Computed values

[PBE] orthorhombic VWO5 (space group Pmn21), ferromagnetic configuration (remark: doubtful): DOS within ~0.4 eV of EF = 0.164 states/eV per atom, spin polarization ratio near the Fermi energy = 49.34 %
[LDA] monoclinic Sn6SiC5 (space group Cm), 2 GPa: DOS within ~0.4 eV of EF = 0.269 states/eV per atom
[PBEsol] orthorhombic Sr2CaRu3O9 (space group Cmmm): DOS within ~0.4 eV of EF = 0.613 states/eV per atom, spin polarization ratio near the Fermi energy = 1.92 %, largest on-site spin moment = 0.784 Bohr magnetons
[PBE+U] monoclinic AgAlSb4O12 (space group P2/m) (remark: doubtful): DOS within ~0.4 eV of EF = 0.064 states/eV per atom
[PBEsol] trigonal TiTa2V5C4 (space group P3m1), -4.5% equibiaxial strain in (0001): DOS within ~0.4 eV of EF = 0.566 states/eV per atom, strain energy per atom = 85.15 meV atom⁻¹, half-trace of the in-plane stress tensor (compression negative) = -27.96 GPa
[r2SCAN] TaP4 (space group P4/mmm): DOS within ~0.4 eV of EF = 0.358 states/eV per atom
[r2SCAN] trigonal PtHgIn (space group P3m1), P3m1 ordered phase, 33% dissimilar pairs: DOS within ~0.4 eV of EF = 0.364 states/eV per atom, total energy with respect to the P3m1 configuration with 67% unlike-atom pairs = -14.65 meV atom⁻¹
[LDA] hexagonal Fe3TlTe3 (space group P63/m), +0.8% strain applied along the [0001] axis: DOS within ~0.4 eV of EF = 0.713 states/eV per atom, spin polarization ratio near the Fermi energy = 38.05 %, largest on-site spin moment = 2.017 Bohr magnetons
[PBEsol] orthorhombic RhIrO4 (space group Pmn21), +1.5% strain applied along the [100] axis: DOS within ~0.4 eV of EF = 0.512 states/eV per atom, strain energy per atom = 3.378 meV atom⁻¹, uniaxial tensile stress (negative in compression) = 7.118 GPa
[optB88-vdW] monoclinic Sc6C5N (space group C2/m): DOS within ~0.4 eV of EF = 0.588 states/eV per atom
[PBE] orthorhombic Ge15C (space group Amm2): DOS within ~0.4 eV of EF = 0.084 states/eV per atom
[LDA (VWN)] orthorhombic MnCoSi (space group Pnma): DOS within ~0.4 eV of EF = 0.955 states/eV per atom, spin polarization ratio near the Fermi energy = -0.16 %, largest on-site spin moment = 2.121 Bohr magnetons; vs measured: ordered moment 2.2 μB (for Mn, roughly, in the non-collinear state)